DFT results

NpZrCN [P4/nmm] was studied in r²SCAN, where its bulk elastic modulus equals 184 GPa. Within r²SCAN, GdAuBi [P63/mmc] is found to have an E_form of -0.79 eV atom⁻¹. Y2Fe6Co9Al2 [R-3m, #166] (transition: Curie) was studied in PBE force theorem, where its force-theorem Weiss temperature equals 1325 K, its magnon bandwidth W (force theorem) equals 597 meV and its force-theorem spin wave stiffness coefficient equals 505 meV Å². Within r²SCAN, ScRhS3 [C2/m, #12] is found to have an atomic volume of 19.2 A^3/atom. Within r²SCAN, BaTe [F-43m, #216] is found to have a calculated minimum vertical gap between the valence and conduction bands of 3.20 eV. Er5Ru2Zn2 [I4/mmm, #139] was studied in r²SCAN, where its crystallographic density Dx equals 10.11 g/cc, its decomposition energy (negative if stable) equals 49 meV per atom and its total DOS at the Fermi energy equals 0.70 per eV per atom. NaO2 [Pnnm] was studied in r2SCAN+rVV10, where its maximum magnetic moment on an individual atom equals 0.31 μ_B, its Js equals 0.00 T and its ferromagnetic stabilization energy relative to the lowest competing magnetic order equals -10 meV per magnetic atom. YbNiSb2 [P4/nmm] was studied in PBE, where its atomic volume equals 22.5 A^3/atom. KPbBi [Imm2] was studied in r²SCAN, where its net magnetic moment μ equals 0.00 μB/atom. Mn2VF6 [P42/mnm, #136] was studied in PBE, where its E_form equals -2.37 eV atom⁻¹. BOF [Pc, #7] (spin polarization neglected) was studied in r2SCAN+rVV10, where its atomic volume equals 11.6 A^3/atom. Within r²SCAN, Rb2MoO4 [Fd-3m, #227] is found to have an atomic volume of 19.6 A^3/atom. As measured, Rb2MoO4 (C2/m) has a volume of 20.24 Å³/atom (diffraction). Within r²SCAN, SrGeN2 [C2/c, #15] is found to have a calculated minimum vertical gap between the valence and conduction bands of 2.61 eV. LiGdTi2O6 [Pmc21] was studied in r2SCAN+U, where its crystallographic density Dx equals 5.38 g/cc and its decomposition energy (negative if stable) equals -3 meV per atom. LiSrP [Pnma] was studied in r²SCAN, where its crystallographic density Dx equals 3.21 g/cc, its decomposition energy (negative if stable) equals 6 meV per atom and its energy of cohesion equals 3.40 eV atom⁻¹. MgMn2Ni4Al [P4/mmm] was studied in r²SCAN, where its E_form equals -0.35 eV atom⁻¹.